DFT results

Calculations on AlB₂N₂P in Cm with PW91 yield a density of states within about 0.2 eV of the Fermi energy of 0.098 states/eV per atom. With PBE, we obtain for PtNi₃Si₄ in Pm a formation enthalpy of -0.54 eV/atom. Calculations on cubic LaFeO₃ in Pm-3m with r2SCAN yield a density of states within about 0.2 eV of the Fermi energy of 0.301 states/eV per atom, a spin polarization near the Fermi level of -34.71 % and a largest single-site spin moment (m_max) of 3.687 Bohr magnetons. Experiment gives LaFeO3 (orthorhombic perovskite, Pnma) an ordered moment of 4.6 μB (for Fe). Calculations on ordered ZnSe₀.₅Te₀.₅ in P-6m2 (at the lattice parameters of Mn₂SeTe) with LDA (VWN) yield a density of states within about 0.2 eV of the Fermi energy of 0.229 states/eV per atom and a ⟨v_F⟩ of 4.822 10⁵ m/s.